formula & space group & system & method & remark & result & measured \\
\hline
SnSeCNF & Pnma & - & rev-vdW-DF2 & - & volume per atom 20 A^3/atom & - \\
tetragonal ZrTiN₂ & P4mm & point defect Sn(Ti) (site 2 of 4), 25% Sn doping & PBEsol & - & average DOS within approximately ±0.4 eV of the Fermi level 0.380 states/eV per atom & - \\
trigonal PbI₂ & P3m1 & two-dimensional crystal, number of layers: 1 & HSE06 & - & E_vac − E_CBM 3.6 eV & - \\
trigonal Be₃Zn₃SeTe₅ & P3m1 & - & r2SCAN & - & lattice parameter a 4.101 angstrom; cell parameter along the c axis 20.32 angstrom & - \\
cubic KVCl₆ & F4̄3m & point defect W(V), 1 of 4 replaced & B1WC & doubtful & calculated largest energy gap near the Fermi level 0.569 eV & - \\
monoclinic Sr₂CdTeO₆ & C2/m & (010) surface, slab thickness = 11.5 Å & HSEsol & - & calculated bandgap energy 2.9 eV & bulk Sr2CdTeO6 (P21/c): band gap 3.8 eV (powder, diffuse reflectance) \\
tetragonal V₄CrMn & P4/mmm & point defect Mn(V)[0] (next to 1 Cr, 4 Mn and 9 V), 24-atom cell, μ_i = μ_i(pure element) & r2SCAN & - & defect formation energy 0.5 eV & - \\
orthorhombic Mn₂SnS₄ & Cmmm & point defect Br(S) (5-fold site), 1 of 16 replaced & HSE06 & doubtful: it includes the strain energy of another functional's geometry & substitutional energy 0.6 eV & - \\
orthorhombic NiIn₂ & Fddd & - & MACE-MPA-0 (machine-learned potential) & - & ΔE_f -0.1 eV atom⁻¹ & - \\
monoclinic Sn₂Pt₂S₇Te & Cm & point defect Pt(S)[0] (site 5 of 5), supercell of 24 atoms & HSE06 & - & average outward displacement of the defect's nearest neighbors -0.009 angstrom; maximum atomic displacement in the host lattice 0.117 angstrom & - \\
ZrCuAl & P31m & neutral Zr vacancy, 27-atom cell & r²SCAN+rVV10 & - & average DOS within approximately ±0.4 eV of the Fermi level 0.539 states/eV per atom & - \\
open-framework Si (Si24) & - & point defect Te(Si) (site 2 of 3), 1 of 36 replaced & PBEsol & - & lattice parameter a 3.887 angstrom; unit cell dimension b 10.74 angstrom; cell parameter along the c axis 12.61 angstrom; mean dopant–neighbour distance over the 4 closest atoms 2.665 angstrom; ΔV/V (per-atom volumes) 1.598 % & - \\
delta′-Ti2N & I41/amd & Se substituting for N, 1 in 10 & r2SCAN & - & lattice parameter a 4.212 angstrom; cell parameter along the c axis 8.941 angstrom; mean dopant–neighbour distance over the 6 closest atoms 2.333 angstrom; ΔV/V (per-atom volumes) 5.127 % & - \\
AgInSe2 & R-3m & Ni substituting for Ag, 1 in 7 & PBEsol0 & doubtful: the moment doesn't fit the electron count, so bands are partly filled on this k-mesh & calculated energy gap between occupied and unoccupied states 0.000 eV; net spin magnetisation per cell 2 μB; highest spin magnetic moment among all atomic sites 1.541 μB & - \\
C15 TiCo2 & Fd-3m & Pb substituting for Ti, 1 in 8 & HSE06 & - & substitutional energy 1.7 eV & - \\
Fe₂Co₂Ge & - & film with its surfaces parallel to the (0001) planes, about 12 Å thick, orientation given in the ordered crystal's axes, with nickel in place of the outermost iron & r2SCAN & - & work function 4.2 eV & - \\
rhombohedral Sr₂SiGeH₁₂ & R3̄m & - & r2SCAN & - & ΔE_f -0.2 eV atom⁻¹ & - \\
orthorhombic La₂RhGe & Amm2 & - & r2SCAN & - & average DOS within approximately ±0.4 eV of the Fermi level 0.746 states/eV per atom & - \\
trigonal Ru₂CoAg & P3m1 & - & PBEsol & - & frequency of the lowest Γ-point optical mode (negative values denote imaginary frequencies) 69.76 cm⁻¹ & - \\
Mg5HfAu6 & C2/m & (100) surface, 20.9 Å film & PBEsol & - & surface energy 0.9 J/m2 & - \\
La₂Sn₂O₇ pyrochlore & - & point defect Ti(La), 1 of 8 replaced & MACE-MPA-0 (machine-learned potential) & - & substitutional energy 2.3 eV & - \\
tetragonal Cr₂Pd₉Zn & P4/mmm & point defect Ti(Cr), 1 of 8 replaced & r2SCAN & not the ground state & average DOS within approximately ±0.4 eV of the Fermi level 1.022 states/eV per atom; degree of spin polarisation around E_F 33.12 %; net spin magnetisation per cell 20.33 μB; highest spin magnetic moment among all atomic sites 3.362 μB & - \\
rhombohedral Ta₂W₃S₉Se & R3m & point defect V(S)[0] (site 7 of 9), 45-atom cell, μ_i = μ_i(pure element) & r²SCAN+rVV10 & - & defect formation energy 3.1 eV & - \\
trigonal MnCo₃Al₂ & P3̄m1 & point defect Si(Al) (site 3 of 3), 1 of 12 replaced & PBEsol & - & average DOS within approximately ±0.4 eV of the Fermi level 0.559 states/eV per atom; degree of spin polarisation around E_F 58.55 %; net spin magnetisation per cell 25.33 μB; highest spin magnetic moment among all atomic sites 2.728 μB & - \\
trigonal Ti₂V₄W₃ & P3̄m1 & (101̄0) surface, slab thickness = 11.3 Å & HSE06 & - & average DOS within approximately ±0.2 eV of the Fermi level 0.895 states/eV per atom & - \\
hexagonal Ni₂Ge & P6₃/mmc & point defect Al(Ni) (14-fold site), 25% Al doping & r2SCAN & - & lattice parameter a 4.089 angstrom; cell parameter along the c axis 5.030 angstrom; mean dopant–neighbour distance over the 14 closest atoms 2.662 angstrom; ΔV/V (per-atom volumes) 5.487 % & - \\
Ta₃WRu₂ & - & film with its surfaces parallel to the (101) planes, around 9 Å thick, {310} surface in the parent cubic setting, substitutional Co on the outermost Ru sites & HSE06 & - & average DOS within approximately ±0.2 eV of the Fermi level 0.526 states/eV per atom; degree of spin polarisation around E_F 10.58 %; highest spin magnetic moment among all atomic sites 1.610 μB & - \\
monoclinic Sb₂Te₃ & C2/m & - & BEEF-vdW & - & volume per atom 35 A^3/atom & Sb2Te3 (R-3m): volume 31.97 Å³/atom (302 K, diffraction) \\
HfTi2Ga2 & P4/mbm & (100) surface, 7.2 Å film & r²SCAN+SOC & - & surface energy 2.2 J/m2 & - \\
rhombohedral MgPbSe₂ & R3m & (112̄0) surface, slab thickness = 10.0 Å & r2SCAN & - & E_vac − E_CBM 3.0 eV & - \\
monoclinic La₂Ag₃Cu₂ & C2/m & point defect V(La)[0], supercell of 28 atoms & N12 & - & average DOS within approximately ±0.4 eV of the Fermi level 0.683 states/eV per atom & - \\
Ta4Mo3 & I4/mmm & - & r2SCAN & - & lattice parameter a 3.225 angstrom; cell parameter along the c axis 22.63 angstrom & - \\